Computed values

Within PBE, the (10-10) surface of WN in P63mc (10.0 Å film) is found to have an electron work function of 4.8 eV. Experiment gives WN (phase not stated) a work function of 5 eV.
A two-dimensional crystal of 2H-tantalum disulfide (1 layer thick) was studied in PBE+D3(BJ), where its electron work function equals 5.9 eV. Experiment gives TaS2 (P63/mmc) a work function of 5.6 eV.
A (110) slab of tetragonal Fe₂CoPd in P4/mmm (3.8-Å-thick slab) was studied in PBE, where its electron work function equals 4.4 eV.
Within PBE, the (010) surface of V3Ga in Cmmm (8.3 Å film) is found to have an electron work function of 4.5 eV.
A (110) slab of fcc tin (5.1-Å-thick slab) was studied in BLYP, where its electron work function equals 3.9 eV. Measurements on Sn (phase not stated) find a work function of 4.42 eV (relatively uncertain value, contact potential difference).
Within LDA, a two-dimensional crystal of rhombohedral carbon in R-3m (2 layers thick) (remark: doubtful) is found to have an electron work function of 4.5 eV. In experiments on C (graphene), the work function is 4.5 eV (monolayer, undoped).
Within PBE, a (11-20) slab of rhombohedral PtTe in R-3m (5.9-Å-thick slab) is found to have an electron work function of 4.6 eV.
Within PBEsol, a (110) slab of cubic nickel disilicide in Fm-3m (9.5-Å-thick slab) is found to have an electron work function of 4.8 eV. In the lab, NiSi2 (Fm-3m) shows a work function of 5.03 eV.